Al$_2$NP (P-4m2, No. 115)
functional: DFT (LDA)
bulk modulus: 130 GPa

MgGeN$_2$ (R-3m, No. 166)
functional: PET-OMAD-S (machine-learned potential)
bulk modulus: 193 GPa

Ti$_6$InSn (Pm-3, No. 200)
functional: DFT (r2SCAN)
bulk modulus: 118 GPa

HfTiCu (P4/mmm, No. 123)
functional: DFT-PBEsol
bulk modulus: 132 GPa

Ga5AlPN5 (P3m1)
functional: DFT-PBEsol
bulk modulus: 159 GPa

YGe$_2$NbO$_8$ (I-4m2, No. 119)
functional: DFT-PBEsol
bulk modulus: 192 GPa

Ag$_5$Sn (C2, No. 5)
functional: MACE-MPA-0 (machine-learned potential)
bulk modulus: 64 GPa

Zn$_2$SnSiO$_6$ (R3, No. 146)
functional: SevenNet-0+D3(BJ) (machine-learned potential)
bulk modulus: 166 GPa

Ta$_5$Cr (P-3m1, No. 164)
functional: DFT-PBEsol
bulk modulus: 211 GPa

LaScCo$_4$Ni$_2$C$_2$ (I4/mmm, No. 139)
functional: PET-OMat-S (machine-learned potential)
bulk modulus: 171 GPa

Ba2MnO3 (Immm)
functional: DFT-PBEsol
bulk modulus: 90 GPa

Ga3BNAs3 (Amm2)
functional: DFT-PBEsol
bulk modulus: 98 GPa

Hf$_3$TiCN$_3$ (P4mm, No. 99)
functional: DFT-PBEsol
bulk modulus: 269 GPa

ordered Ba$_2$Zn$_{0.25}$Cd$_{0.75}$ (C2/m, No. 12)
functional: PET-MAD-S 1.6 (machine-learned potential)
bulk modulus: 14 GPa

PtAlSn (F-43m, No. 216)
functional: hybrid DFT (HSE06)
bulk modulus: 133 GPa

2H-CuGaO$_2$
functional: PET-OMAD-S (machine-learned potential)
bulk modulus: 162 GPa
experiment: CuGaO2 (delafossite, R-3m): bulk modulus = 202 GPa (powder)

BaZrAs$_2$O$_8$ (P-3, No. 147)
functional: DFT-PBEsol
bulk modulus: 29 GPa

AgGaI4 (I-4)
functional: MACE-MPA-0 (machine-learned potential)
bulk modulus: 6 GPa

MgZn$_2$F$_6$ (P-31m, No. 162)
functional: vdW-DF-cx
bulk modulus: 97 GPa

Ag$_2$CuZn (P4mm, No. 99)
functional: r²SCAN+rVV10
bulk modulus: 124 GPa

Ag$_7$Cu (Fm-3m, No. 225)
functional: MACE-MPA-0 (machine-learned potential)
bulk modulus: 87 GPa

defect chalcopyrite ZnGa$_2$Se$_4$ (I-4, No. 82)
functional: PET-OMAD-S (machine-learned potential)
bulk modulus: 41 GPa
experiment: ZnGa2Se4 (defect stannite, I-42m): bulk modulus = 47 GPa (powder, 300 K, high-pressure X-ray diffraction)

Au$_2$CrInO$_4$ (C2/m, No. 12)
functional: PET-OMat-S (machine-learned potential)
remark: not the ground state
bulk modulus: 131 GPa

TaNi$_6$Tl (P4/mmm, No. 123)
functional: MACE-MPA-0 (machine-learned potential)
bulk modulus: 170 GPa